{"formula": "MgV64Si31C32", "sg": "P-6m2", "xc": "PBEsol", "average volume per atom [Å^3/atom]": 11}
{"formula": "NdB", "sg": "R-3m", "xc": "r2SCAN+D4", "average volume per atom [Å^3/atom]": 19}
{"formula": "Ti6O2N3", "sg": "C2/m", "xc": "r2SCAN", "average volume per atom [Å^3/atom]": 10}
{"formula": "Ba3MgTa2O9", "sg": "P63/mmc", "xc": "r2SCAN", "average volume per atom [Å^3/atom]": 14, "lab value": "Ba3MgTa2O9 (P-3m1): volume 13.65 Å³/atom (diffraction)"}